Computed values

Calculations on Al₅LiS₈ (100) (F4̄3m, cubic) with r²SCAN+rVV10 (remark: may be polar) yield a surface energy of 0.65 J/m2. Calculations on 3R-NiAgO₂ with GGA-PBEsol yield a formation energy of -0.62 eV/atom. Calculations on Sr3MgCdAs2Se2 (P2/m) with r²SCAN+rVV10 yield a shear modulus of 34 GPa and a Young's modulus of 84 GPa. With HSEsol, we obtain for ZnSrO₂ (Pnma, orthorhombic) a calculated least direct gap of 3.92 eV, a calculated band gap with spin-orbit coupling of 3.91 eV, a density of 5.75 g/cm³ and an energy above competing phases of -10 meV/atom. When ZnSrO2 (Pnma) is measured, the band gap is 3.95 eV (nanostructure, optical absorption edge). With r²SCAN, we obtain for the (190) surface of Pt3PbSb2 (Cmcm) a work function of 4.57 eV. With HSE, we obtain for Cs2Cu4ScReTe4Se4 (C2) a calculated band gap of 0.78 eV. Calculations on RbCu2PaS4 (Cmcm) with r²SCAN yield a density of 4.85 g/cm³, an energy above competing phases of -82 meV/atom and a cohesive energy of 4.65 eV/atom. With r²SCAN, we obtain for a neutral O vacancy in Na2TiTeO6 (R3) a change of the net moment by a vacancy of 0.00 μB. Calculations on Mn₂C (Pnnm, orthorhombic) with r²SCAN yield a formation energy of -0.08 eV/atom. With r²SCAN, we obtain for AuW₂Ti (P4/nmm, tetragonal) a formation energy of -0.24 eV/atom. Calculations on the (20-21) surface of Li11N4H (P63mc) with r²SCAN yield a surface energy of 0.68 J/m2. Calculations on W₂CsO₆F (C2, monoclinic) with r²SCAN+rVV10 yield a formation energy of -2.52 eV/atom.